triclinic W2SrO7 [P-1]
functional: r2SCAN meta-GGA
average volume per atom: 14.0 Å^3/atom

WF4 [Immm]
functional: r²SCAN+rVV10
average volume per atom: 12.8 Å^3/atom

Ru4Rh5 [I4/mmm]
functional: r2SCAN meta-GGA
average volume per atom: 13.6 Å^3/atom

rhombohedral Rb6OCl4 [R-3c]
functional: r2SCAN meta-GGA
average volume per atom: 33.2 Å^3/atom

orthorhombic Sn2CuPtNa2 [Cccm]
functional: r2SCAN meta-GGA
average volume per atom: 20.4 Å^3/atom

Co3S4 [Fd-3m]
functional: r2SCAN meta-GGA
average volume per atom: 15.1 Å^3/atom
experiment: volume 14.84 Å³/atom (diffraction)

orthorhombic SnPbYGe [Cmcm]
functional: DFT-LDA
average volume per atom: 24.2 Å^3/atom

orthorhombic InZnSbO5 [Cmc21]
functional: r2SCAN meta-GGA
average volume per atom: 13.1 Å^3/atom